Computed values

* Li2CdSnS4 (I-42m): r²SCANh calculated bandgap energy 3.05 eV; vs measured: Li2CdSnS4 (Pmn21): band gap = 3.26 eV (powder, diffuse reflectance)